Task: estimate the r²SCAN+rVV10 result for orthorhombic CaCl2 (Pnnm).
Answer: volume per atom 27.4 Å3/atom
In the lab, it shows a volume of 28.09 Å³/atom (diffraction).

Task: estimate the r²SCAN+D4 result for rhombohedral AsCl5 (R-3m, no. 166).
Answer: volume per atom 30.3 Å3/atom

Task: estimate the r²SCAN+rVV10 result for Cs3Ag2AuBi2 (C2/m).
Answer: volume per atom 37.0 Å3/atom

Task: estimate the r²SCAN+U result for rhombohedral MgV3O4 (R-3m, no. 166).
Answer: theoretical density 5.08 g cm⁻³ and formation energy ΔEcp relative to the most competing phases 24 meV per atom

Task: estimate the r²SCAN+U result for monoclinic LaCoO3 (P2_1/c, no. 14).
Answer: formation energy ΔEcp relative to the most competing phases -28 meV per atom

Q: What does DFT-PBE give for tetragonal LaCu2Ge2 (I4/mmm, no. 139)?
A: The theoretical density is 7.41 g cm⁻³, the formation energy ΔEcp relative to the most competing phases is -56 meV per atom, the cohesive energy of the solid is 4.31 eV per atom and the density of states at the Fermi energy is 0.30 per eV per atom.

Task: estimate the DFT (r2SCAN) result for tetragonal PuAsSe (P4/nmm, no. 129).
Answer: maximum local magnetic moment 4.76 μB, magnetization 0.00 T, spin polarization ratio at the Fermi energy (absolute value) 0.0 % and energy of the lowest non-ferromagnetic order relative to the ferromagnetic state -13 meV per magnetic atom

Q: What does r²SCAN+rVV10 give for LaRuI (P-3m1)?
A: The computed bandgap energy is 0.00 eV.

Task: estimate the DFT (r2SCAN) result for orthorhombic GdRhO3 (Cmcm, no. 63).
Answer: heat of formation -2.35 eV per atom

Task: estimate the DFT-PBEsol result for BaAgO2 (P4/mmm).
Answer: net magnetization 0.00 μB per atom

Q: What does hybrid DFT (HSE06) give for rhombohedral CdPdF6 (R-3, no. 148)?
A: The computed bandgap energy is 4.13 eV.

Task: estimate the r²SCAN+rVV10 result for tetragonal Mg2CoH5 (I4mm, no. 107).
Answer: theoretical density 2.95 g cm⁻³, formation energy ΔEcp relative to the most competing phases 12 meV per atom and cohesive energy of the solid 2.84 eV per atom
As measured, Mg2CoH5 (P4/nmm) has a density of 2.882 g/cm³.

Task: estimate the DFT (r2SCAN) result for PbCu(AsO4)(OH) (Pnma).
Answer: maximum spin polarization of the current over all directions 0.0 %, maximum altermagnetic spin splitting 0.00 eV, avg. altermagnetic splitting ΔE_avg 0.000 eV and stabilization energy of the best altermagnetic state over the best non-altermagnetic state -1.2 meV per magnetic atom

Q: What does r²SCAN+U give for orthorhombic RbCr2F7 (Pmc2_1, no. 26)?
A: The computed smallest direct gap is 3.34 eV.

Q: What does DFT (r2SCAN) give for hexagonal SrCo3Ga2 (P6/mmm, no. 191) (non-spin-polarized)?
A: The volume per atom is 15.3 Å3/atom.

Task: estimate the DFT (r2SCAN) result for Ni2CoGaSe4 (Cm).
Answer: heat of formation -0.39 eV per atom